{"formula": "BiMg2AlMo6O24", "sg": "#146", "xc": "hybrid DFT (HSE06)", "computed band gap Eg [eV]": 3.13}
{"formula": "Ti2RuBe(1 1 4) surface", "sg": "#123", "xc": "DFT (r2SCAN)", "surface energy σ [J m-2]": 2.70}
{"formula": "ScInAl2O6", "sg": "#146", "xc": "DFT (r2SCAN)", "magnetization M [Bohr magnetons per atom]": 0.00}
{"formula": "Mn3GaGe4", "sg": "P-4n2", "xc": "DFT (r2SCAN)", "remark": "the magnetic order is undecided", "maximum local moment m_max [μ_B]": 3.26, "magnetisation μ0M [T]": 0.02, "abs((N_↑ − N_↓)/(N_↑ + N_↓)) at EF [%]": 8, "min(E_non-FM) − EFM [meV per magnetic atom]": -136}
{"formula": "In31MoSe40S8", "sg": "#1", "xc": "r²SCAN+rVV10", "bulk modulus B0 [GPa]": 38}
{"formula": "SrCaSiO4", "sg": "P21/c", "xc": "an estimate of Ce³⁺'s light (PBEsol ΔSCF and a learned potential's force constants, scaled to measurement)", "estimated Ce³⁺ 5d→4f emission energy [eV]": 3.52}
{"formula": "Cu(BF4)F2", "sg": "#12", "case": "start: r²SCAN", "xc": "DFT (r²SCAN)", "Eg (r2SCAN starting point of G0W0) [eV]": 1.22}
{"formula": "YZr2VO8", "sg": "#121", "xc": "DFT (r2SCAN)", "modulus of rigidity [GPa]": 33, "Young modulus [GPa]": 93}
{"formula": "Mg3Sb2As2O6F6", "sg": "#42", "xc": "hybrid DFT (HSE06)", "computed Eg (direct) [eV]": 4.79}
{"formula": "TiNi2Rh(1 1 1) surface", "sg": "#123", "xc": "DFT (r2SCAN)", "surface energy σ [J m-2]": 2.43}
{"formula": "Ba2InSb2F", "sg": "P212121", "xc": "r²SCAN+rVV10", "E_f [eV per atom]": -1.78}
{"formula": "ScNb11N20(4 0 -1) surface", "sg": "#6", "xc": "DFT (r2SCAN)", "surface energy σ [J m-2]": 0.69}
{"formula": "Zn3Al6SiP4Se8", "sg": "I-42m", "xc": "DFT (r2SCAN)", "cell volume per atom [Å^3/atom]": 22.4}
{"formula": "NH4Cd2F5", "sg": "#59", "case": "V_F center", "xc": "the study of a defect in DD-RSH-CAM (with r²SCAN+rVV10's lattice and size correction)", "EA − E_VBM of the defect (DD-RSH-CAM) [eV]": 8.08}
{"formula": "Ni5Sb4O15", "sg": "#147", "xc": "DFT (r2SCAN)", "E_f [eV per atom]": -1.34}
{"formula": "AgFeO2", "sg": "#33", "xc": "DFT (r2SCAN)", "modulus of rigidity [GPa]": 16, "Young modulus [GPa]": 45}
{"formula": "InAl4N5", "sg": "#82", "xc": "DFT (r2SCAN)", "modulus of rigidity [GPa]": 113, "Young modulus [GPa]": 285}
{"formula": "Mn2Fe3GeSi2(0 0 1) surface", "sg": "#63", "xc": "DFT (r2SCAN)", "surface energy σ [J m-2]": 1.63}
{"formula": "ScNiCu2(0 0 1) surface", "sg": "#59", "case": "without spin polarization", "xc": "DFT (r2SCAN)", "surface energy σ [J m-2]": 1.71}
{"formula": "PtGe2Si3As2(0 1 1) surface", "sg": "#2", "case": "slab: large", "xc": "the study of adsorption in HSE06 (starting from r²SCAN+rVV10's structures)", "CO adsorption energy (HSE06) [eV]": -0.81}
{"formula": "Zn5Ga16Sn3SbAs23", "sg": "#1", "xc": "DFT (r2SCAN)", "E_f [eV per atom]": -0.36}
{"formula": "rock-salt LaTe", "sg": "#225", "xc": "r²SCAN+rVV10", "cell volume per atom [Å^3/atom]": 33.7, "expt.": "volume 33.22 Å³/atom (diffraction)"}
{"formula": "Cu2ZnGeSe4", "sg": "#82", "case": "H_i center", "xc": "the study of a defect (r²SCAN+rVV10, against HSE06's band edges)", "defect formation energy E_f (EF at midgap, most favorable chemical potentials) [eV]": 1.81}
{"formula": "Co2VSi", "sg": "#225", "case": "elements: metals", "xc": "DFT (r2SCAN)", "E_form of the lowest-energy stoichiometric antisite pair [eV]": 0.84}